rutile ruthenium(IV) oxide, uniaxial strain ε = +0.5% along [110] / GFN1-xTB (tight binding) / cell volume per atom 11 Å3/atom [measured: unstrained RuO2 (P42/mnm): volume = 10.46 Å³/atom (diffraction)]
löllingite (iron diarsenide) / PBEsol (remark: without LO-TO splitting) / highest-frequency Γ mode without LO–TO splitting 342 cm^-1